In the lab, Ga5 V2 (P4/mbm) shows a formation enthalpy of -116 kJ/mol (powder, 298 K, direct synthesis calorimetry). When Ga5 V2 (P4/mbm) is calculated with r2SCAN+rVV10, the ΔE_f is -0.32 eV atom⁻¹. When Cr1 Se2 (P-3m1) is calculated with optB86b-vdW, the ΔE_f is -0.46 eV atom⁻¹. When O6 Sc1 Ta2 (P321) is calculated with DFT (r2SCAN), the γ (most stable face and termination) is 0.93 J/m^2. When Fe5IrSi2 (P-4m2) is calculated with OFR2, the maximum local magnetic moment is 2.68 μB, the magnetization is 1.25 T, the magnitude of the spin polarization at the Fermi level is 18 % and the lowest energy among non-FM spin configurations, referenced to FM is 56 meV per magnetic atom. We ran r2SCAN+rVV10 on Ca1 La2 Sb2 (P4/mbm) and found that its ΔE_f is -1.27 eV atom⁻¹. We ran r2SCAN+rVV10 on Pt8 U1 (I4/mmm) and found that its K_0 is 258 GPa. We ran hybrid DFT (HSE06) on N2 O1 Sr3 Zn1 (P4/mmm) and found that its volume is 18.4 Å3/atom. When La3NdHf4O14 (R-3m) is calculated with GW (G0W0 from r2SCAN) (remark: 4f levels left out), the theoretical E_g is 6.37 eV. We ran r2SCAN+rVV10 on Ba6 Ge1 O2 (C2/m) and found that its volume is 37.9 Å3/atom. When La6 Rh3 Te1 (P2_1/m) is calculated with r2SCAN+rVV10, the K_0 is 52 GPa. We ran hybrid DFT (HSE06) on Gd11LuAl20O48 (F222) and found that its theoretical min. direct gap is 6.00 eV and its theoretical E_g^SOC is 5.96 eV. When C6H4O4N2 (P-1) is calculated with hybrid DFT (HSE06), the theoretical min. direct gap is 3.67 eV. Experiment gives Pt3Pb (Pm-3m) a volume of 16.71 Å³/atom (diffraction). We ran DFT (r2SCAN) on L12 Pt3Pb and found that its volume is 17.1 Å3/atom. When C1 Ni3 Zr3 (Fd-3m) is calculated with DFT (r2SCAN), the K_0 is 176 GPa. When a (10-11) slab of Ba1 Mg2 P2 (P-3m1) is calculated with HSE06, as a correction to r2SCAN+rVV10, the HSE06 ionization potential is 3.92 eV and the EA (HSE06) is 2.14 eV. When HgIn4Sb4Te (R3m) is calculated with DFT (r2SCAN), the shear modulus G is 21 GPa and the E-modulus is 53 GPa. We ran a hydrogen-like model (on r2SCAN+rVV10's band mass) on antisite Hg on the Ag sublattice in Ag2 Hg1 Se1 Si1 Te3 (Cm) (remark: a hydrogen-like estimate) and found that its E_C − E_D (DD-RSH-CAM) is 0.01 eV and its distance of the deepest charge transition level from the closer band edge, calculated with DD-RSH-CAM is 0.01 eV. When Al2 Hf3 (P4/mbm) is calculated with DFT (r2SCAN), the K_0 is 123 GPa. We ran DFT (r2SCAN) on Ru7 W1 (Fm-3m) and found that its magnetic moment is 0.00 Bohr magnetons per atom. When Au1 Rb1 Se1 (Cmcm) is calculated with r2SCAN+rVV10, the mass density is 6.40 g/cm^3, the energy relative to competing phases is -43 meV atom⁻¹ and the crystal binding energy relative to isolated atoms is 3.26 eV atom⁻¹. We ran DFT (r2SCAN) on Cd1 Mg1 Sb4 Si2 (I-4) and found that its volume is 30.2 Å3/atom. When Ge1 La2 Mg1 O6 (R-3) is calculated with a hybrid's calculation of manganese's light (HSE06 ΔSCF on r2SCAN+U's structure, scaled to measurement), the Mn²⁺ photoluminescence (PL) energy is 1.586 eV. When a (112) slab of P3 Pd2 Pt2 Sr2 (I-4m2) is calculated with DFT (r2SCAN), the surface energy is 0.98 J/m^2. When Cu2 Sc7 Te2 (Imm2) is calculated with r2SCAN+rVV10, the shear modulus G is 41 GPa and the E-modulus is 104 GPa.